DFT results

| Formula | Symmetry | System | Functional | Remark | Result | expt. |
|---|---|---|---|---|---|---|
| cinnabar CdTe | - | - | SCAN+rVV10 | - | calculated smallest direct gap 0.556 eV | CdTe (zinc blende, F-43m): band gap = 1.5 eV |
| CsGeO6Br | P312, #149 | - | HSE06 | - | calculated smallest direct gap 3.862 eV | - |
| Na2H4InO4F | P4/nmm, #129 | - | GAM | - | calculated smallest direct gap 3.126 eV | - |
| orthorhombic perovskite MgTiO3 | Pnma, #62 | - | HSE06 | - | calculated smallest direct gap 4.045 eV; shear modulus (Hill average) 120.2 GPa; Young's modulus (Hill average) 301.9 GPa; Poisson's ratio (Hill average) 0.256; longitudinal speed of sound in a polycrystal 9.465 km/s; transverse speed of sound in a polycrystal 5.422 km/s | MgTiO3 (geikielite, R-3): band gap = 3.7 eV; MgTiO3 (ilmenite structure, R-3): longitudinal speed of sound = 8.38 km/s (polycrystal), transverse speed of sound = 4.49 km/s (polycrystal) |
| Ga5Al3TeSe7 | P3m1, #156 | under biaxial strain of -2.25% in the (0001) plane | LC-ωPBE | - | calculated smallest direct gap 5.956 eV | - |
| ZnIn2Se4 | R3m | - | r²SCAN+rVV10 | - | calculated smallest direct gap 0.317 eV | ZnIn2Se4 (alloy, I-42m): smallest direct gap = 1.82 eV |
| CsRbP2O5 | P1, #1 | - | WC | - | calculated smallest direct gap 4.427 eV | - |
| Si2H7NS | Cc | +1.5% biaxial strain in the (001) plane | HSE06 | - | calculated smallest direct gap 4.091 eV | - |
| Ga2AlSbSe3 | Cm, #8 | - | LAK | - | calculated smallest direct gap 0.654 eV | - |
| Ca2Ta2O7 | Fd-3m, #227 | - | DD-RSH-CAM | - | calculated smallest direct gap 4.557 eV | - |
| Cd4MgSe5 | I-4 | - | LDA | - | calculated smallest direct gap 0.822 eV | - |
| CsB3S5 | P1, #1 | +1.5% uniaxial strain parallel to [100] | PBEsol | - | calculated smallest direct gap 2.465 eV | - |
| M'-type LuTaO4 | - | - | GAM | doubtful: it relaxed to a cell whose proportions differ from the given one's by over 8% | calculated smallest direct gap 4.566 eV | - |
| Rb2LiInH6 | Fm-3m, #225 | - | HSE12 | - | calculated smallest direct gap 2.853 eV; hole mass (harmonic mean over directions) 0.498 m_e | - |
| Ba2SrPbTe4 | P2/m | - | TPSSh | - | calculated smallest direct gap 2.500 eV | - |
| K4Cu2PSb | Amm2, #38 | - | evGW@r²SCAN | - | calculated smallest direct gap 2.349 eV | - |